Calculated properties

Calculations on zinc-blende InP in F-43m (-1.5% biaxial strain in the (001) plane) with LDA yield a volume of 24.3 Å^3/atom. In the lab, unstrained InP (F-43m) shows a volume of 25.27 Å³/atom (diffraction).

With PET-OMat-S (machine-learned potential), we obtain for cubic ordered Ta0.5Nb0.5 in No. 221 a bulk modulus K of 177 GPa.

Calculations on D022-Ga3Ti with PBEsol yield a density of states within about 0.2 eV of the Fermi energy of 0.356 states/eV per atom, a mean carrier speed at the Fermi energy of 5.557 10⁵ m/s, a polarization-averaged intraband plasma energy of 4.666 eV, an in-plane Drude plasma frequency of 4.826 eV, an intraband plasma frequency ω_p (E ∥ c) of 4.329 eV and a ρ × λ (directional average) of 14.22 10⁻¹⁶ Ω m².

With PBEsol, we obtain for wurtzite CdS in P63mc (at 1.5 GPa) a volume change of -2.271 %.

With rVV10, we obtain for tetragonal PdSiGe in No. 119 a volume of 18.4 Å^3/atom.

With GFN1-xTB (tight binding), we obtain for Pd in Fm-3m (-1.2% uniaxial strain along [001]) an elastic strain energy of -0.095 meV/atom and a tension-positive uniaxial stress of -0.185 GPa.

With PET-OMAD-S (machine-learned potential), we obtain for trigonal ordered Cd0.5Hg0.5S0.5Se0.5 in No. 156 a bulk modulus K of 53 GPa.

Calculations on tetragonal GaCaC in No. 129 with r2SCAN yield a volume of 17.5 Å^3/atom.

With LDA, we obtain for trigonal B2AlP2Sb in No. 156 an arithmetic mean of the Voigt and Reuss shear moduli of 77.88 GPa, an aggregate Young's modulus Y (VRH) of 189.7 GPa, a C11 of 218.0 GPa, a C12 of 54.77 GPa and a C13 of 49.07 GPa.

Calculations on tetragonal Zr2CN in No. 123 with PET-OMAD-S (machine-learned potential) yield an arithmetic mean of the Voigt and Reuss shear moduli of 152.6 GPa, an aggregate Young's modulus Y (VRH) of 375.1 GPa, a maximum zone-centre vibrational frequency of the computational cell of 557.2 cm⁻¹, a mixing enthalpy with respect to Fm-3m ZrC and Fm-3m ZrN of -58.72 meV/atom, a ν_H of 0.229 and a longitudinal acoustic velocity (polycrystalline average) of 7.835 km s⁻¹.

Calculations on rhombohedral ScMg in No. 166 with PET-OMAD-S (machine-learned potential) yield a volume of 22.6 Å^3/atom.

Calculations on ceria (CeO2) in No. 225 (+2% uniaxial strain along [111], other dimensions held) with optB88-vdW yield a calculated lowest direct band-gap energy E_dir of 1.508 eV. Experiment gives unstrained CeO2 (cubic fluorite, Fm-3m) a smallest direct gap of 3.27 eV (powder, UV-vis absorption).

With PBEsol, we obtain for CaSn in Cmcm a λ_ep of 0.401 and an electron mean free path at 300 K of 7.728 nm.

With PBEsol, we obtain for Ta3HfC4 in I4/mmm (on the lattice of Ta3NbC4) a phonon-limited basal-plane resistivity at 300 K of 13.85 μΩ-cm, an e-ph resistivity at 300 K (I ∥ c) of 18.09 μΩ-cm, a λ_ep of 0.605 and an electron mean free path at 300 K of 6.096 nm.

With PBE, we obtain for CuIr in P-3m1 (on the lattice of RuIr) a calculated E_gap of 0.00 eV.

Calculations on rocksalt PbSe in No. 225 (-1% biaxial strain in the (111) plane) with GFN1-xTB (tight binding) yield an elastic strain energy of 1.395 meV/atom and a mean in-plane stress σ_∥ (positive = tensile) of -0.858 GPa.

Calculations on K2S in Fm-3m (+2% uniaxial strain along [111]) with PBE yield an elastic strain energy of 0.962 meV/atom and a tension-positive uniaxial stress of 0.412 GPa.

With PBEsol, we obtain for trigonal MoTi2 in No. 164 a basal-plane resistivity scaling figure of merit (ρ_0λ) of 11.40 10⁻¹⁶ Ω m² and a ρ_0 × λ (∥ c) of 5.027 10⁻¹⁶ Ω m².

Calculations on trigonal Be2HgS3 in No. 156 with LDA yield a calculated E_gap of 1.11 eV.

With PBEsol, we obtain for tetragonal GaIn2PSb2 in No. 119 an arithmetic mean of the Voigt and Reuss shear moduli of 26.78 GPa, an aggregate Young's modulus Y (VRH) of 68.59 GPa, a C11 of 92.82 GPa, a C12 of 23.32 GPa, a C13 of 39.87 GPa and a C33 of 77.42 GPa.

With PW91, we obtain for δ-Ni2Al3 (+3% uniaxial strain along [0001]) a calculated E_gap of 0.00 eV.

Calculations on NiIn2 in I4/mcm with LDA yield a formation energy from the elements of -0.18 eV per atom.

With PET-OMAD-S+D3(BJ) (machine-learned potential), we obtain for 6H-SiC in P63mc (+2.4% biaxial strain in the (11-20) plane) an average κ_L at 300 K of 317.9 W/m·K, a κ_L perpendicular to c at 300 K of 360.9 W/m·K, a phonon thermal conductivity along the c-axis at 300 K of 231.8 W/m·K and an average lattice thermal conductivity of the isotopically pure crystal at 300 K of 354.5 W/m·K. Experimentally, SiC (6H, P63mc) has a thermal conductivity of 4.9 W/(cm K) (293 K, doping 1e17 cm-3). Experimentally, unstrained SiC (6H, P63mc) has a thermal conductivity of 4.9 W/(cm K), or 490 W/(m K) (in the basal plane, 298 K) and a thermal conductivity of 273 W/(m K) (single crystal, along c, 300 K, semi-insulating).

Calculations on trigonal GaInScN3 in No. 156 with PET-OMat-S+D3(BJ) (machine-learned potential) yield a frequency of the lowest Γ-point optical mode (negative values denote imaginary frequencies) of 108.4 cm⁻¹.

With PBE+D4, we obtain for rocksalt RbBr a volume of 42.1 Å^3/atom. In experiments on it, the volume is 40.65 Å³/atom (diffraction).

With r2SCAN, we obtain for fcc Ca in No. 225 (at 0.5 GPa) a density of states within about 0.2 eV of the Fermi energy of 1.156 states/eV per atom, a mean carrier speed at the Fermi energy of 4.364 10⁵ m/s, a polarization-averaged intraband plasma energy of 4.594 eV and a ρ × λ (directional average) of 12.58 10⁻¹⁶ Ω m².

With PBEsol, we obtain for BN in F-43m (-1.5% biaxial strain in the (001) plane) a calculated E_gap of 4.17 eV. Experimentally, unstrained BN (cubic, F-43m) has a band gap of 6.0 eV (uncertainty 0.5 eV, X-ray emission spectra).

With r2SCAN, we obtain for tetragonal GaAlHgS4 in No. 82 (remark: doubtful: it includes the strain energy of another functional's geometry) a formation energy from the elements of -0.86 eV per atom.

With GW (G₀W₀@PBE), we obtain for tetragonal ZnPbS2 in No. 115 a calculated lowest direct band-gap energy E_dir of 2.136 eV.

Calculations on trigonal W2Ti in No. 164 with PBE+SOC yield a density of states within about 0.2 eV of the Fermi energy of 1.052 states/eV per atom and a mean carrier speed at the Fermi energy of 3.589 10⁵ m/s.

Calculations on B2 OsTi with rev-vdW-DF2 yield a volume of 14.6 Å^3/atom. In the lab, it shows a volume of 14.61 Å³/atom (diffraction).

With PBE, we obtain for rhombohedral Al4C3 (at 20 GPa) a volume of 10.5 Å^3/atom. When Al4C3 (R-3m) at ambient pressure is measured, the volume is 11.42 Å³/atom (diffraction).